Computed values

compound; space group; system; theory; mean atomic volume [Å³ per atom]; experiment
Ba2TaSnO6 (barium tantalum tin oxide); No. 123; +2.4% biaxial strain in the (100) plane; DFT-PBEsol; 15.0; -
Ba2ZrSnO6 (barium zirconium tin oxide); No. 123; -0.5% uniaxial strain along [100]; rSCAN; 14.4; -
fcc platinum; -; -; rVV10; 16.3; volume 15.08 Å³/atom (diffraction)
rutile ruthenium(IV) oxide; -; -2.4% biaxial strain in the (001) plane; MACE-MPA-0 (machine-learned potential); 10.7; unstrained RuO2 (P42/mnm): volume 10.46 Å³/atom (diffraction)
GeSi6C7; No. 160; at 6 GPa; rev-vdW-DF2; 10.6; -
cubic perovskite PbSnO3; Pm-3m; -; DFT-PBEsol; 14.2; PbSnO3 (Fd-3m): volume 15.39 Å³/atom (diffraction)
MgCNi3; Pm-3m; at 12 GPa; DFT-PBEsol; 10.2; -
orthorhombic TiNiSi; No. 62; -1.5% biaxial strain in the (001) plane; AM05; 12.6; unstrained TiNiSi (Pnma): volume 13.19 Å³/atom (diffraction)